First-principles data

According to DFT (PBEsol), ZrNbGa$_{6}$ in P4/mmm has a formation energy from the elements of -0.45 eV/atom.
At the r2SCAN+rVV10 level, ZrGe$_{2}$O$_{6}$ in P-31m shows a formation energy from the elements of -2.51 eV/atom.
According to r2SCAN meta-GGA, TaIr in I4$_{1}$/amd has a formation energy from the elements of -0.57 eV/atom.
According to r2SCAN+rVV10, Na2MgSnS4 in I-4 has a formation energy from the elements of -1.16 eV/atom.
At the r2SCAN meta-GGA level, Zr$_{6}$PdSb$_{2}$ in P-62m shows a formation energy from the elements of -0.68 eV/atom.
At the optB86b-vdW level, InAlAs2 in R3m shows a formation energy from the elements of -0.33 eV/atom.
At the r2SCAN+rVV10 level, PbBi2HgTe4 in P3m1 shows a formation energy from the elements of -0.26 eV/atom.
As measured, GeTe (R3m) has a formation enthalpy of -49.5 kJ/mol (powder, 298 K). According to optB86b-vdW, GeTe in Imm2 has a formation energy from the elements of -0.10 eV/atom.